## orthorhombic PtSi
RPA@PBEsol//rev-vdW-DF2 results
remark: not checked against measurements
ΔHf: -0.63 eV/atom
experiment: formation enthalpy -120 kJ/mol (298.15 K)

## tetragonal Ti5Si4 (P41212)
r2SCAN+rVV10//rev-vdW-DF2 results
ΔHf: -0.85 eV/atom
experiment: formation enthalpy -707 kJ/mol (direct reaction calorimetry)